Computed values

Li8OBr3Cl3 (space group R-3m) by r2SCAN meta-GGA -> formation energy -1.9 eV per atom
NaSn2Cl5 (space group Pnnm) by r2SCAN+rVV10 -> formation energy -1.5 eV per atom
RbBeInBr₄ (space group P2₁/m, monoclinic) by r2SCAN+rVV10 -> formation energy -1.3 eV per atom
CdTe (space group P6₃/m, hexagonal) by r2SCAN+rVV10 -> formation energy -0.4 eV per atom [expt.: CdTe (F-43m): formation enthalpy -93 kJ/mol (298 K, thermochemical tables)]
Y₃PdPt (space group P1̄, triclinic) by r2SCAN meta-GGA -> formation energy -0.9 eV per atom
La₂Pd₄PtSn₃ (space group P4̄m2, tetragonal) by r2SCAN meta-GGA -> formation energy -0.8 eV per atom
CsMnPuI₆ (space group P312, trigonal) by r2SCAN+U+rVV10 -> formation energy -1.3 eV per atom
TlOsH₂Br₈ (space group C2/m, monoclinic) by r2SCAN+rVV10 -> formation energy -0.4 eV per atom